Computed values

Q: What does hybrid DFT (HSE06) give for rhombohedral As₂Cs₂Cu₃K (R3̄m, No. 166) (remark: doubtful: the cell and its end members may not have kept one structure)?
A: The enthalpy of mixing ΔH_mix from the R3̄m end members K₃Cu₃As₂ and Cs₃Cu₃As₂ is 46.32 meV per atom.

Task: estimate the DFT-PBEsol result for rhombohedral CN₂Zn (R3̄m, No. 166) (remark: doubtful).
Answer: hole effective mass m_h* harmonically averaged over directions 0.873 m_e

Task: estimate the DFT (r2SCAN) result for Ba2CoAgC (P4/mmm) (at 3 GPa).
Answer: mean atomic volume 23.7 Å3/atom

Q: What does hybrid DFT (HSE06) give for CrW2CN2 (C2) (at 5 GPa)?
A: The calculated energy band gap is 0.00 eV.

Q: What does SevenNet-0 (machine-learned potential) give for tetragonal AgAsIn₂S₂ (I4̄m2, No. 119) (at 4 GPa) (remark: without LO-TO splitting)?
A: The ω_max(Γ) is 290 1/cm.

Task: estimate the DFT-PBEsol result for trigonal BaCaO₉Sr₂Ta₂ (P3̄m1, No. 164) (remark: doubtful).
Answer: hole effective mass m_h* harmonically averaged over directions 1.362 m_e

Q: What does DFT-PBEsol give for orthorhombic B₂Fe₃Ni (Fmm2, No. 42) (remark: without LO-TO splitting)?
A: The ω_max(Γ) is 562 1/cm.

Q: What does WC give for tetragonal Hf₂Ni (I4/mcm, No. 140)?
A: The calculated energy band gap is 0.00 eV.
When Hf2Ni (I4/mcm) is measured, the band gap is 0 eV (C16, a metal, no gap).

Task: estimate the HLE17 result for MAX-phase AlNTi₂ (-1% uniaxial strain along [1-100]).
Answer: electronic density of states near the Fermi level (within about 0.2 eV) 0.512 states/eV per atom

Task: estimate the hybrid DFT (HSE06) result for Pt4Ag (I4/m) (on the lattice of Pt4Cu).
Answer: calculated energy band gap 0.00 eV

Task: estimate the DFT-PBEsol result for orthorhombic CuLaSe₂ (Pmma, No. 51).
Answer: ΔH_f -1.15 eV per atom

Task: estimate the hybrid DFT (HSE06) result for Ba2CoAuN (P4/mmm) (at 4.5 GPa).
Answer: minimum optical phonon frequency ω_min at the Γ point (imaginary modes negative) 30.24 1/cm

Q: What does DFT-PBEsol give for monoclinic CsNO₂ (C2, No. 5) (remark: doubtful)?
A: The m_e* is 3.91 m_e.

Q: What does CHGNet 0.3.0 (machine-learned potential) give for rhombohedral C₆HfSi₅ (R3, No. 146) (+3% biaxial strain in the (0001) plane)?
A: The mean atomic volume is 11.4 Å3/atom.

Task: estimate the DFT (r2SCAN) result for tetragonal B₃N₂P (I4̄m2, No. 119) (at 20 GPa).
Answer: minimum optical phonon frequency ω_min at the Γ point (imaginary modes negative) 370.8 1/cm, average lattice thermal conductivity at 300 K 313.8 W/m·K, κ_L perpendicular to c at 300 K 348.5 W/m·K and κ_l,avg (300 K, no isotope scattering) 353.4 W/m·K

Q: What does MACE-MPA-0 (machine-learned potential) give for tetragonal GeO₂ (I4₁/amd, No. 141)?
A: The mean atomic volume is 10.8 Å3/atom.
Experimentally, GeO2 (P42/mnm) has a volume of 9.20 Å³/atom (diffraction).